Calculated properties

crystal  symmetry  system  method  remark  result  experiment
PtS2  -  sheet  HSE06 hybrid DFT  -  theoretical width of the largest electronic gap close to EF 2.687 eV; theoretical highest occupied to lowest unoccupied eigenvalue gap 2.687 eV  -
B2 ScRu(110)  -  6.7 Å thick film  LDA (VWN)  doubtful: it includes the strain energy of another functional's geometry  surface formation energy 2.28 J/m2  -
Hf2ZrSnO8  Pmmm  -  SevenNet-0 (machine-learned potential)  -  bulk modulus 188 GPa  -
TaTiSi2  Cmmm  (100) surface, 5.4 Å film  PW91  doubtful  electronic density of states near the Fermi level (within about 0.2 eV) 0.887 states/eV per atom  -
AsPS3  P2_1/c  isolated sheet, 4L  PET-OMat-S+D3(BJ) (machine-learned potential)  -  cleavage energy Ecl 0.36 J/m2  -
In5AlPAs5  P1  neutral P on the In site (site 3 of 5), 24-atom simulation cell, with respect to the elemental phases  PET-OMat-S+D3(BJ) (machine-learned potential)  -  formation energy 1.92 eV  -
Ni2Si(100)  Pnma  9.8 Å thick film  DFT (PBEsol)  -  average nearest-neighbor distance ⟨dNN⟩ 2.288 Å; slab thickness between the outermost nuclei 9.014 Å; closest atom–atom distance 2.250 Å  -
Hf3Zr2C5  R-3m  -  DFT (PBE)  -  E_f -1.02 eV atom⁻¹  -
rhombohedral BiFeO3  -  Co incorporated on the Fe sublattice, 1 out of 6  HSE06 hybrid DFT  -  theoretical highest occupied to lowest unoccupied eigenvalue gap 2.343 eV; total spin magnetic moment of the cell 1 μ_B; highest spin moment of any atom 3.928 μ_B  -
IrS2  Pnma  P incorporated on the S sublattice (site 4 of 4), 1 out of 32  DFT (PBEsol)  doubtful: the moment doesn't fit the electron count, so bands are partly filled on this k-mesh  total spin magnetic moment of the cell 0.504 μ_B; highest spin moment of any atom 0.095 μ_B  -
fluorite-type BaCl2  -  -  PET-MAD-S 1.6 (machine-learned potential)  -  E_f -2.98 eV atom⁻¹  BaCl2 (Pnma): formation enthalpy = -858.5 kJ/mol (298 K, experimental value from the JANAF tables)
NaSb  P21/c  neutral Na-on-Sb antisite (site 2 of 2), 32-atom cell  r2SCAN meta-GGA  -  average displacement of first-nearest-neighbor atoms away from the defect site 0.170 Å; largest host-atom relaxation distance 0.500 Å  -
C15 KBi2  -  -  vdW-DF-cx  doubtful: the k-mesh, or the interpolation on it, may be too coarse  mean atomic volume 35.5 Å3/atom  -
WMoSi4  P2_1/m  Ge incorporated on the Si sublattice (next to 2 Mo, 5 Si and 3 W), 1 out of 16  revPBE  doubtful: it includes the strain energy of another functional's geometry  ΔE_sub 0.70 eV  -
wurtzite GaP(10-10)  P6_3mc  10.1 Å thick film  HSE06@PBE  -  electron affinity χ 3.53 eV  GaP (zincblende, F-43m): electron affinity = 3.8 eV (298 K)
B1 YN(001)  -  14.6 Å thick film  DFT (PBEsol)  -  electron affinity χ 3.19 eV  -
SrPb3  Pm-3m  -  r2SCAN meta-GGA  doubtful  electronic density of states near the Fermi level (within about 0.4 eV) 0.428 states/eV per atom  -
MoTe2  -  isolated sheet  HSE06 hybrid DFT  -  theoretical width of the largest electronic gap close to EF 1.555 eV; theoretical highest occupied to lowest unoccupied eigenvalue gap 1.555 eV  -
LuZrPt2Au2  Cm  -  SevenNet-l3i5 (machine-learned potential)  -  bulk modulus 142 GPa  -
WSSe  Cm  -  DFT-LDA  -  mean atomic volume 18.6 Å3/atom  -
Hf3SiO8  P-43m  -  DFT (PBEsol)  -  theoretical E_gap 4.28 eV  -
InGaAsSb  Pm  neutral Ga on the In site (site 2 of 2), 32-atom simulation cell, with respect to the elemental phases  MS2  doubtful: it includes the strain energy of another functional's geometry  formation energy 0.01 eV  -
GeAsSe  Pnna  isolated sheet, 1L  revPBE+D3(BJ)  -  VBM depth below vacuum 5.55 eV  -
CoAl2(001)  I4/mmm  8.3 Å thick film  DFT (PBEsol)  -  electronic density of states near the Fermi level (within about 0.2 eV) 1.095 states/eV per atom  -